DFT results

Formula & Symmetry & System & Theory & Result & observed \\
\hline
Ti$_{12}$Zn$_{3}$Sn & Im$\bar{3}$m & - & GGA-PBEsol & enthalpy of formation -0.18 eV/atom & - \\
(110)-oriented Sc$_{3}$CoZn$_{2}$ surface & P4/mmm & 4.5 Å thin film & r2SCAN meta-GGA & calculated energy band gap 0.00 eV & - \\
TaMo$_{2}$CN$_{2}$ & P$\bar{6}$m2 & neutral missing tantalum atom (VTa), 24-atom supercell, referenced to the pure elements & GGA-PBEsol & energy of formation 2.79 eV & - \\
Li2CdSiS4 & I-4 & - & HISS & calculated lowest direct bandgap 5.021 eV & Li2CdSiS4 (Pmn21): band gap = 3.76 eV \\
Ba$_{3}$LaSn$_{2}$O$_{9}$ & P$\bar{3}$m1 & substitutional gallium impurity at the tin site (GaSn), 1 out of 4 & GGA-PBEsol & substitutional energy 1.62 eV & - \\
rock-salt ZnSe & - & - & EV93 & DOS within ~0.4 eV of E$_{F}$ 0.339 states/eV per atom & - \\
Y$_{2}$Pd$_{6}$Si & R$\bar{3}$m & - & SOGGA11 & DOS within ~0.4 eV of E$_{F}$ 0.359 states/eV per atom & - \\
PdNb$_{2}$S$_{2}$Se$_{4}$ & C2/m & neutral antisite sulfur on the selenium sublattice (SSe) (next to 2 Nb and 1 Pd), 27-atom supercell & TM & DOS within ~0.4 eV of E$_{F}$ 0.199 states/eV per atom & - \\